DFT results

Compound, Symmetry, Case, measured, Functional, Remark, Result
rhombohedral ordered AlP0.75As0.25, R3m, -, -, MACE-MPA-0 (machine-learned potential), -, cell volume per atom 21.3 Å^3/atom
fcc Co, -, -, "Co (cubic close-packed (fcc), nanocrystalline, Fm-3m): ordered moment = 1.8 μB (film, 21.6 nm, for Co, 300 K, SQUID magnetometry)", rSCAN, -, N(E) within ~0.2 eV of E_F 0.697 states/eV per atom; average band velocity magnitude at E_F 5.223 10⁵ m/s; spin polarization P close to the Fermi level -63.24 %; largest single-site spin moment (m_max) 1.935 μB
rhombohedral ScIn2GaO6, R3, (0001) in-plane biaxial strain of +2%, -, GGA-PBE, -, "directional harmonic mean hole mass ⟨1/m_h*⟩⁻¹ 1.907 m₀; average in-plane normal stress (+ tensile, − compressive) 6.290 GPa"
Mg2CdZnO4, P4mm, -, -, GGA-PBE, -, computed E_g 0.45 eV
orthorhombic ordered W0.5Mo0.5O3, Imma, (001) in-plane biaxial strain of +1.5%, -, PET-MAD-S 1.6 (machine-learned potential), -, cell volume per atom 14.3 Å^3/atom
tetragonal ordered Cd0.5Zn0.5Se, P-4m2, -, -, GGA-PBE, -, cell volume per atom 26.6 Å^3/atom
monoclinic HfSn3S3Se5, Pm, (001) in-plane biaxial strain of -0.75%, -, r2SCAN+rVV10, -, computed E_g 0.00 eV
hexagonal WP, P-6m2, (0001) in-plane biaxial strain of +3%, unstrained WP (Pnma): volume = 14.39 Å³/atom (diffraction), WC, -, cell volume per atom 14.9 Å^3/atom
rhombohedral LiBiO3, R3c, -, -, GGA-PBEsol, -, directional harmonic mean hole mass ⟨1/m_h*⟩⁻¹ 1.972 m₀; Hill shear modulus 66.57 GPa; modulus of elasticity (Hill average) 162.5 GPa; elastic constant C11 177.7 GPa; elastic constant C12 47.35 GPa
cubic LaAlO3, Pm-3m, +1.5% uniaxial strain along [111], "unstrained LaAlO3 (cubic, Pm-3m): a = 3.792 Å (cubic cell); unstrained LaAlO3 (perovskite, R-3c): density = 6.532 g/cm³ (from unit-cell volume)", GGA-PBEsol, -, a-axis length 3.783 Å; mass per unit volume 6.562 g cm⁻³; avg. NN distance r_NN 2.045 Å; minimum distance from O to its nearest neighbors 1.891 Å; longest O–X distance (X = first-shell neighbor) 1.891 Å; avg. transverse strain ε_T -0.285 %
monoclinic Ir3Ni3Cd8, C2/m, (010) in-plane biaxial strain of +1.6%, -, GGA-PBE, -, computed E_g 0.00 eV
wurtzite ZnS, -, (0001) in-plane biaxial strain of +2%, "unstrained ZnS (2H, P63mc): band gap = 3.91 eV (2 K, gap at Gamma)", PBEsol+D3(BJ), -, computed E_g 1.97 eV
monoclinic WO3, P21/c, -, "formation enthalpy = -201.45 kcal/mol (298 K, yellow form)", GGA-PBEsol, doubtful: it includes the strain energy of another functional's geometry, E_f -2.18 eV per atom
orthorhombic ordered HfTa0.5Nb0.5C2, Imm2, -, -, PET-OMAD-S (machine-learned potential), -, bulk modulus B_0 260 GPa
MgZnO2, R-3m, -2% uniaxial strain along [0001], -, GGA-PBEsol, without LO-TO splitting, highest Γ-point phonon frequency 541 cm^-1
hexagonal InAlO3, P63/mmc, (0001) in-plane biaxial strain of +1.5%, -, GW (G0W0 from PBE), -, computed E_g 3.88 eV
cubic TaC, F-43m, -, -, GGA-PBEsol, -, N(E) within ~0.2 eV of E_F 0.359 states/eV per atom; average band velocity magnitude at E_F 6.966 10⁵ m/s
hexagonal MoMn6Co, P-6m2, -, -, MACE-MPA-0 (machine-learned potential), -, E_f 0.05 eV per atom
hexagonal MoP, P-6m2, (10-10) in-plane biaxial strain of -1%, "unstrained MoP (P-6m2): highest zone-centre phonon = 409 cm⁻¹ (single crystal, Raman at room temperature)", SevenNet-l3i5 (machine-learned potential), without LO-TO splitting, highest Γ-point phonon frequency 376 cm^-1
cubic BaZrO3, Pm-3m, -1% biaxial strain in the (111) plane, unstrained BaZrO3 (Pm-3m): volume = 14.73 Å³/atom (diffraction), GGA-PBEsol, -, cell volume per atom 14.4 Å^3/atom
Ca3AsSb, Pmm2, +2% biaxial strain in the (001) plane, -, PET-OMAD-S (machine-learned potential), -, cell volume per atom 36.1 Å^3/atom
trigonal ordered GaTe0.25Se0.25S0.5, P3m1, -, -, GW (G0W0 from PBE), -, computed E_g 1.24 eV
tetragonal ordered InAs0.5Sb0.5, P-4m2, -, -, GGA-PBE, -, "avg. NN distance r_NN 2.740 Å; a-axis length 4.524 Å; lattice parameter c 6.385 Å; ⟨d_NN⟩ (In site, 4-fold coordination) 2.770 Å"
trigonal GeZrCSn, P3m1, -, -, r²SCAN, doubtful: it includes the strain energy of another functional's geometry, E_f 0.38 eV per atom
trigonal AuInS2, P3m1, -, -, SevenNet-0 (machine-learned potential), doubtful: it includes the strain energy of another functional's geometry, E_f -0.30 eV per atom
SnBrI, -, "two-dimensional (2D) nanosheet, fixed PbBrI cell", -, HSEsol, doubtful, conduction band minimum below the vacuum level 3.89 eV
tetragonal HgZn2PSb, P4mm, -, -, PET-OMat-S (machine-learned potential), -, E_f 0.11 eV per atom
Au3Pb, Pmmn, -, -, GGA-PBEsol, -, computed E_g 0.00 eV
B2 TiCo, -, -, "shear modulus = 54 GPa, Young's modulus = 143 GPa, C11 = 203 GPa (rectangular parallelepiped resonance), C12 = 129 GPa (rectangular parallelepiped resonance)", GGA-PBE, -, N(E) within ~0.2 eV of E_F 0.954 states/eV per atom; average band velocity magnitude at E_F 3.368 10⁵ m/s; Hill shear modulus 66.68 GPa; modulus of elasticity (Hill average) 176.2 GPa; elastic constant C11 252.7 GPa; elastic constant C12 120.1 GPa
Ge7Si3, R3m, +1% biaxial strain in the (11-20) plane, -, Tersoff (force field), -, cell volume per atom 22.1 Å^3/atom
monoclinic ordered Hf0.5Zr0.5Si0.5Ge0.5, Pm, (001) in-plane biaxial strain of +2%, -, r²SCAN, -, longest Zr–X distance (X = first-shell neighbor) 3.053 Å; out-of-plane strain ε_⊥ for the (001) orientation -1.710 %
cubic PtCdSi, F-43m, -, -, optB88-vdW, -, computed E_g 0.00 eV